How well do first-principles methods describe AuGa2 (Fm-3m)?

Lattice constant a: calculated: MS2 6.069 Å; GGA-PBEsol 6.085 Å; DFT-LDA 6.021 Å; RPBE 6.281 Å; revPBE+D3 6.081 Å; r2SCAN meta-GGA 6.102 Å; AM05 6.077 Å; r2SCAN+D3 6.064 Å; rVV10 6.307 Å; HSE06 hybrid DFT 6.134 Å; optB86b-vdW 6.164 Å; r2SCANh 6.07 Å; PBE0 6.115 Å; GGA-PBE 6.209 Å | expt.: 6.075 Å (fluorite type); 6.095 Å (cubic); 6.08 Å (fluorite, 298 K)
Volume: calculated: RPBE+D3 19.42 Å³/atom; PW91+SOC 19.83 Å³/atom; r2SCAN+D4 18.65 Å³/atom; PBE0 19.06 Å³/atom; r2SCAN meta-GGA 18.93 Å³/atom; rev-vdW-DF2 19.62 Å³/atom; BLYP 22.13 Å³/atom; DFT-LDA 18.37 Å³/atom; SCAN 18.12 Å³/atom; optB86b-vdW 19.34 Å³/atom; r2SCAN+D3 18.58 Å³/atom; LAK 20.01 Å³/atom; HSE06 hybrid DFT 19.23 Å³/atom; optB88-vdW 20 Å³/atom | expt.: 18.57 Å³/atom (diffraction)
Debye temperature: calculated: PET-MAD-S 1.6 (machine-learned potential) 175.2 K; CHGNet 0.3.0 (machine-learned potential) 80.11 K; optB88-vdW 154.7 K; GGA-PBE 161.7 K; DFT-LDA 166.2 K; MACE-MPA-0 (machine-learned potential) 150.8 K; r2SCAN meta-GGA 173.2 K; GGA-PBEsol 175.1 K; SevenNet-0 (machine-learned potential) 125.2 K; r2SCAN+D3(BJ) 127.3 K; r2SCAN+D4 114.7 K; SevenNet-l3i5 (machine-learned potential) 82.51 K; RPBE 162.1 K; revPBE 167 K | expt.: 140 K (from 197Au recoil-free fraction, Mössbauer recoil-free fraction); 196 K (fluorite)
Melting point: calculated: GGA-PBEsol 693 K | expt.: 765 K; 764 K
Band gap: calculated: revPBE+D3(BJ) 0.00 eV; AM05+SOC 0.00 eV; PBE+SOC 0.00 eV; revTPSS 0.00 eV; DFT-LDA 0.00 eV; r2SCAN meta-GGA 0.00 eV; optB86b-vdW 0.00 eV; PW91 0.00 eV; vdW-DF-C09 0.00 eV; GGA-PBE 0.00 eV; AM05 0.00 eV; PBE+D4 0.00 eV; LAK 0.00 eV; GGA-PBEsol 0.00 eV | expt.: 0 eV (CaF2 type, a metal, no gap)
Electron-phonon coupling: calculated: linear response in r2SCAN 0.57; GGA-PBEsol 0.517; linear response in PBEsol 0.52; r2SCAN meta-GGA 0.57; PBEsol with spin–orbit coupling 0.51 | expt.: 0.442 (fluorite, single crystal, by McMillan's formula, from measured Tc, assuming mu* = 0.1)